Computed values

When Ti4Co5Al (space group P4/mmm) is calculated with PET-OMat-S (machine-learned potential), the enthalpy of formation is -0.45 eV per atom. When Y2Sc2O (space group P4/mmm) (under an applied pressure of 8 GPa) is calculated with PBEsol, the mean atomic volume is 19.0 Å^3/atom. When TiCrIr6 (space group P-6m2) is calculated with rev-vdW-DF2+SOC, the mean density of states in a window of roughly ±0.2 eV centred on EF is 0.553 states/eV per atom. We ran HSE06 on a two-dimensional crystal of MgCl2 (biaxially strained in plane by +1%) and found that its lowest Γ-point phonon frequency excluding acoustic modes (imaginary reported as negative) is 153.5 1/cm. We ran PET-MAD-S 1.6 (machine-learned potential) on Cd3Sn2SeTe4 (space group Imm2) and found that its mean atomic volume is 28.7 Å^3/atom. We ran PET-MAD-S 1.6 (machine-learned potential) on InGa4P2As3 (space group Imm2) and found that its enthalpy of formation is -0.44 eV per atom. We ran BEEF-vdW on In6S7 (space group P2_1/m) and found that its computed smallest direct gap is 0.371 eV. In experiments on it, the band gap is 0.93 eV (optical band-edge spectroscopy). We ran r²SCAN on W2MoCo (space group R-3m) and found that its magnetic moment is 0.39 μB/atom.